| formula | space group | system | method | remark | result | experiment |
|---|---|---|---|---|---|---|
| Sr2NiCuAs2 | P-6m2 | neutral As vacancy (next to 3 Ni), 24-atom cell, from the pure elements | SG4 | doubtful: it includes the strain energy of another functional's geometry | E<sub>form</sub> 3.73 eV | - |
| PbSnSSe(010) slab | Cm, #8 | film thickness 10.6 Å | HISS | - | ionization potential (IP) 5.40 eV | - |
| Sr<sub>2</sub>MgAu<sub>3</sub>Ga<sub>4</sub> | P-4m2, #115 | - | DFT-PBEsol | - | cell length a 4.390 Å; lattice parameter c 11.03 Å | - |
| alpha-lead dioxide | - | Co-for-Pb substitution (Co<sub>Pb</sub>), 1 of 8 replaced | DFT-HSE06 | - | calculated largest energy gap near the Fermi level 0.494 eV; calculated HOMO-LUMO gap 0.494 eV; net spin magnetic moment per cell 5 μ_B; largest atomic spin magnetic moment 3.277 μ_B | undoped PbO2 (β, P42/mnm): optical gap = 1.7 eV |
| K<sub>3</sub>CrO<sub>8</sub> | I-42m, #121 | neutral O self-interstitial (O<sub>i</sub>), supercell size: 24 atoms | M06-SX | - | calculated largest energy gap near the Fermi level 3.539 eV; calculated HOMO-LUMO gap 3.539 eV; net spin magnetic moment per cell 2 μ_B; largest atomic spin magnetic moment 1.633 μ_B | - |
| Heusler GdCu<sub>2</sub>In(110) slab | - | film thickness 4.6 Å | DFT-r2SCAN | doubtful: it includes the strain energy of another functional's geometry | surface energy per unit area 1.17 J/m^2 | - |
| Zr2VTe4 | C2/m | (001) surface, 12.1 Å film | DFT-PBEsol | - | surface energy per unit area 1.12 J/m^2 | - |
| Ta<sub>5</sub>Co | C2/m, #12 | - | DFT-HSE06 | doubtful: it includes the strain energy of another functional's geometry | formation energy per atom 0.06 eV per atom | - |
| CaPtZn<sub>3</sub> | - | (110)-oriented film, ~10 Å thick ({112} of the parent tetragonal lattice), outermost Ca replaced by La | DFT-PBEsol | - | WF 3.28 eV | - |
| Ca2BeN2 | I4/mmm | (100) surface, 7.0 Å film | DFT-r2SCAN | - | mean nearest-neighbour distance 1.815 Å; slab thickness between the outermost nuclei 5.394 Å; shortest interatomic distance 1.520 Å | - |
| Ca2CuO3 | Immm | Pt substituting for Cu, 11.1% Pt | DFT-r2SCAN | - | DOS near E<sub>F</sub> (about ±0.4 eV) 0.110 states/eV per atom | - |
| TiRhPdGa | I-4m2, #119 | Sn-for-Ga substitution (Sn<sub>Ga</sub>), 1 of 8 replaced | rev-vdW-DF2 | doubtful: it includes the strain energy of another functional's geometry | substitution energy E<sub>sub</sub> 1.29 eV | - |
| ordered ZrMo<sub>0.75</sub>W<sub>0.25</sub>Si | C2/m, #12 | - | DFT-PBEsol | - | formation energy per atom -0.68 eV per atom | - |
| antifluorite magnesium germanide | - | Y-for-Mg substitution (Y<sub>Mg</sub>), 1 of 32 replaced | optB86b-vdW | doubtful: it includes the strain energy of another functional's geometry | substitution energy E<sub>sub</sub> -0.31 eV | - |
| Mg3Au2Ag2 | R-3m | (0001) surface, 13.4 Å film | DFT-PBEsol | - | surface energy per unit area 1.05 J/m^2 | - |
| Ca<sub>2</sub>LaCu<sub>4</sub>Ga<sub>2</sub>(110) slab | C2/m, #12 | film thickness 7.8 Å | vdW-DF-C09 | - | DOS near E<sub>F</sub> (about ±0.2 eV) 0.666 states/eV per atom | - |
| Ta<sub>3</sub>Re<sub>3</sub>S<sub>11</sub>Cl | P1, #1 | closely spaced dopants | rMS-RPBEl | doubtful: it includes the strain energy of another functional's geometry | pair binding energy (negative = bound) 0.830 eV | - |
| SrCaRuCuZn<sub>6</sub> | Cm, #8 | - | r²SCAN+SOC | - | DOS near E<sub>F</sub> (about ±0.4 eV) 0.415 states/eV per atom | - |
| Ba<sub>3</sub>AsPO<sub>2</sub>Se<sub>6</sub> | P3m1, #156 | - | MACE-MPA-0 (machine-learned potential) | - | formation energy per atom -1.42 eV per atom | - |
| WMoSSe3 | P2/m | sheet, 2 layers | optB88-vdW | doubtful | electron band mass 0.66 m0 | - |
| Ba<sub>4</sub>BiSe<sub>2</sub> | I4<sub>1</sub>/amd, #141 | La-for-Ba substitution (La<sub>Ba</sub>), 1 of 16 replaced | DFT-r2SCAN | - | DOS near E<sub>F</sub> (about ±0.4 eV) 0.680 states/eV per atom | - |
| Ga<sub>4</sub>Al<sub>2</sub>P<sub>5</sub>As | P3m1, #156 | neutral vacancy on the Ga sublattice (V<sub>Ga</sub>) (site 1 of 4), supercell size: 36 atoms, reference: pure elements | optPBE-vdW | doubtful | E<sub>form</sub> 4.05 eV | - |
| Rh<sub>4</sub>Cu(110) slab | I4/m, #87 | film thickness 4.2 Å | DFT-HSE06 | - | WF 4.67 eV | - |
| spinel manganese dioxide | - | - | GAM | not the ground state | calculated largest energy gap near the Fermi level 1.178 eV; calculated HOMO-LUMO gap 1.178 eV | MnO2 (P42/mnm): band gap = 0.26 eV (powder) |
| CdCN2 | R-3m | Mn substituting for Cd, 6.25% Mn | TM | - | net spin magnetic moment per cell 5.001 μ_B; largest atomic spin magnetic moment 4.447 μ_B | - |
| ordered Ta<sub>1.5</sub>Nb<sub>0.5</sub>SnO<sub>6</sub> | P1, #1 | - | DFT-HSE06 | - | alloy formation enthalpy from the C2/c parent compounds Ta<sub>2</sub>SnO<sub>6</sub> and Nb<sub>2</sub>SnO<sub>6</sub> -0.052 meV per atom | - |
| Mg7Pd2Ag | P3m1 | - | DFT-HSE06 | - | DOS near E<sub>F</sub> (about ±0.2 eV) 0.349 states/eV per atom | - |
| TaW<sub>2</sub>Mo<sub>2</sub>(0001) slab | R-3m, #166 | film thickness 4.6 Å | DFT-HSE06 | - | calculated band gap 0.00 eV | - |
| Ga<sub>2</sub>AlAsSe<sub>3</sub> | Cm, #8 | - | DFT-HSE06 | - | calculated band gap 1.23 eV | - |
| Ti<sub>2</sub>V<sub>2</sub>Mn(110) slab | I4/mmm, #139 | film thickness 4.3 Å | DFT-r2SCAN | doubtful | DOS near E<sub>F</sub> (about ±0.2 eV) 0.989 states/eV per atom; spin polarization near the Fermi level -30.55 %; largest atomic spin magnetic moment 3.377 μ_B | - |
| WRuB<sub>4</sub>(11-20) slab | P-6m2, #187 | film thickness 5.8 Å | DFT-PBEsol | - | WF 4.80 eV | - |
| manganese ditelluride | Cmcm, #63 | neutral Te self-interstitial (Te<sub>i</sub>), supercell size: 24 atoms | rVV10 | - | greatest distance moved by any host atom 1.960 Å | - |